Simulation summary

With r²SCAN+SOC, we obtain for Cu4Li2Pt (I4/mmm, #139) a ΔH_f of -0.10 eV per atom.
In experiments on WP (MnP-type orthorhombic, Pnma), a = 5.722, b = 3.243, c = 6.211 Å (300 K, Pnma setting, powder X-ray diffraction, on the paper's own axes). In experiments on unstrained WP (Pnma), the density is 12.4 g/cm³. With r²SCAN, we obtain for MnP-type WP (Pnma, #62) ((001) plane strained biaxially by +4.5%) a cell length a of 5.995 Å, a b-axis length of 3.413 Å, a lattice constant c of 5.994 Å, a density of 11.63 g/cm3, an average nearest-neighbor distance of 2.474 Å and a minimum distance from W to its nearest neighbors of 2.474 Å.
With AM05, we obtain for Na5KH4F2 (Cmmm, #65) (remark: doubtful: it includes the strain energy of another functional's geometry) an alloy formation enthalpy from the I4/mmm parent compounds K3H2F and Na3H2F of 23.13 meV/atom.
With SevenNet-0 (machine-learned potential), we obtain for Al4CdP4Te (R3m, #160) (+2% axial strain in the [11-20] direction) a lowest q = 0 optical phonon frequency ν_opt (minus sign if imaginary) of 30.73 cm-1.